RhSn$_4$ in #152
functional: r2SCAN
mean atomic volume: 23.3 Å^3/atom

CaAlCrO4 in P21/m, (001) surface
functional: r2SCAN
E$_{surf}$: 1.26 J m-2

BaPb$_2$F$_6$ in #139
functional: HSE06
net magnetic moment μ: 0.00 Bohr magnetons per atom

tetragonal perovskite TiSnO3 in P4mm
functional: r2SCAN
bulk modulus B: 75 GPa
experiment: TiSnO3 (R-3): bulk modulus 23 GPa (synchrotron powder diffraction in a diamond anvil cell to 19 GPa)

ZrRh$_3$Au$_2$ in #164, compare: mixture
functional: RPBE
RPBE equilibrium volume: 16.69 Å^3/atom
E$_{form}$ (GGA-RPBE): -0.426 eV atom⁻¹

KSc(C$_2$O$_4$)$_2$·4H$_2$O in #88
functional: r2SCAN
mean atomic volume: 10.2 Å^3/atom

CsTiCl$_3$ in #12
functional: r²SCAN+U
J$_s$: 0.00 T
lowest energy among non-FM spin configurations, referenced to FM: -46 meV per magnetic atom

(2$\bar{1}$$\bar{1}$2) Hf$_{10}$Ge$_7$ surface in #162
functional: r2SCAN
work function φ: 3.99 eV

FeSi-type OsSi in P213, no spin
functional: r2SCAN
ΔE$_f$: -0.38 eV atom⁻¹
experiment: OsSi (P213): formation enthalpy -65.2 kJ/mol (298 K)

(100) In$_2$SbAs surface in #92
functional: r²SCAN+rVV10
E$_{surf}$: 0.41 J m-2

GeAs$_4$S$_8$ in #216
functional: HSE06
theoretical bandgap: 1.46 eV

RhAuSn4 in P4/mmm
functional: r2SCAN
density: 9.27 g/cm3
formation energy with respect to competing phases: 24 meV atom⁻¹
DOS at E$_F$: 0.34 per eV per atom

Sm6Ge2RuS14 in P3, interstitial H
functional: r²SCAN, against HSE06's band edges
remark: 4f levels left out
depth of the donor charge transition level from the CBM: 0.85 eV
depth of the defect's deepest level from the nearer band edge: 0.85 eV
E$_A$ − E$_V$: 1.37 eV
formation energy of H_i⁺ at the VBM: 0.04 eV

Co$_7$PtAs$_{16}$O$_{48}$ in #12
functional: r²SCAN+U
remark: the magnetic order is undecided
max. atomic moment: 2.67 μB
J$_s$: 0.05 T
lowest energy among non-FM spin configurations, referenced to FM: -5 meV per magnetic atom

NaCaYMgCo$_3$Si$_3$ in #129
functional: r²SCAN+rVV10
ΔE$_f$: -0.51 eV atom⁻¹

Gd2MgZrO6 in P21/c
functional: HSE06
total (electronic + ionic) dielectric constant: 23.1

FeAu$_2$Al$_2$ in #139
functional: r2SCAN
bulk modulus B: 138 GPa

(110) ZrAs surface in #63
functional: r2SCAN
work function φ: 4.76 eV

(001) Ba$_4$SiTe$_2$ surface in #122
functional: r2SCAN
E$_{surf}$: 0.48 J m-2

GaAl$_2$Se$_3$ in #193, neutral selenium vacancy
functional: r²SCAN+D4
change in net spin moment caused by a single vacancy: 0.00 μB

TiTaCo$_3$Ga in #156
functional: r2SCAN
mean atomic volume: 13.1 Å^3/atom

LiHg$_2$AlO$_4$ in #13
functional: PBEsol
shear modulus G: 17 GPa
elastic modulus: 46 GPa

Fe2Co in P-3m1
functional: r2SCAN
max. atomic moment: 2.95 μB
J$_s$: 2.45 T
modulus of the electron spin polarization P(E$_F$): 32 %
lowest energy among non-FM spin configurations, referenced to FM: 266 meV per magnetic atom
experiment: Fe2Co (phase not stated): saturation magnetisation 2.43 T (298 K, saturation induction, approximate composition)

BeCoAlO$_4$ in #62
functional: r2SCAN
density: 4.64 g/cm3
formation energy with respect to competing phases: -6 meV atom⁻¹
atomisation energy per atom: 5.88 eV atom⁻¹